Calculated properties

Compound, Symmetry, Theory, Remark, Result, expt.
NbSi5C6, "P3m1, no. 156", GFN1-xTB (tight binding), doubtful: the cell is unstable against strain in DFT, Voigt–Reuss–Hill shear modulus 99.64 GPa; VRH-averaged elastic modulus E 252.8 GPa; c11 346.4 GPa; c12 120.4 GPa; c13 83.76 GPa; c33 368.1 GPa, -
rock-salt magnesium selenide, -, MACE-MPA-0 (machine-learned potential), -, Voigt–Reuss–Hill shear modulus 42.11 GPa; VRH-averaged elastic modulus E 103.1 GPa; c11 115.7 GPa; c12 35.50 GPa; c44 43.50 GPa, -
SiSn, F-43m, PW91, -, Voigt–Reuss–Hill shear modulus 38.46 GPa; VRH-averaged elastic modulus E 94.67 GPa; structural energy difference relative to the P3m1 form 21.19 meV atom⁻¹; ν_VRH 0.231; empirical Vickers hardness estimate 5.808 GPa, -
RhCo2Ag, "P3m1, no. 156", PET-OMat-S (machine-learned potential), -, Voigt–Reuss–Hill shear modulus 64.53 GPa; VRH-averaged elastic modulus E 170.6 GPa; c11 278.3 GPa; c12 126.5 GPa; c13 92.17 GPa; c33 263.0 GPa, -
niobium monophosphide, "I4_1md, no. 109", GGA-PBE, -, Voigt–Reuss–Hill shear modulus 105.8 GPa; VRH-averaged elastic modulus E 267.4 GPa; c11 330.3 GPa; c12 142.0 GPa; c13 128.6 GPa; c33 255.8 GPa, "C11 = 350 GPa (tetragonal non-centrosymmetric, single crystal, 77 K, ultrasound pulse-echo), C33 = 270 GPa (tetragonal non-centrosymmetric, single crystal, 77 K, ultrasound pulse-echo)"
Hf3Sn3N8, "R3, no. 146", GGA-PBEsol, -, Voigt–Reuss–Hill shear modulus 27.94 GPa; VRH-averaged elastic modulus E 77.39 GPa; c11 168.4 GPa; c12 85.34 GPa; c13 77.47 GPa, -
rubidium hexafluorophosphate, "R-3, no. 148", GGA-PBEsol, -, Voigt–Reuss–Hill shear modulus 6.76 GPa; VRH-averaged elastic modulus E 17.30 GPa; c11 22.35 GPa; c12 6.56 GPa; c13 6.87 GPa, -
MgTiB4, "Pmmm, no. 47", SevenNet-0 (machine-learned potential), -, Voigt–Reuss–Hill shear modulus 112.5 GPa; VRH-averaged elastic modulus E 284.6 GPa, -